First-principles data

With r2SCAN, we obtain for Sr2ScNbO6 in I4/m an average volume per atom of 13.2 Å³/atom. Calculations on CdCs4H2Sb2Zn in Pm, #6 (uniaxially strained by -0.5% along [001]) with PET-OMAD-S (machine-learned potential) yield an average volume per atom of 35.8 Å³/atom. With r2SCAN, we obtain for CuInTe2 in I-42d (-1% biaxial strain in the (001) plane) an average volume per atom of 30.1 Å³/atom. Experiment gives unstrained CuInTe2 (I-42d) a volume of 29.33 Å³/atom (diffraction). Calculations on BiCuS2 in R-3m, #166 with PET-OMat-S (machine-learned potential) yield an average volume per atom of 20.0 Å³/atom. As measured, BiCuS2 (Pnma) has a volume of 21.81 Å³/atom (diffraction).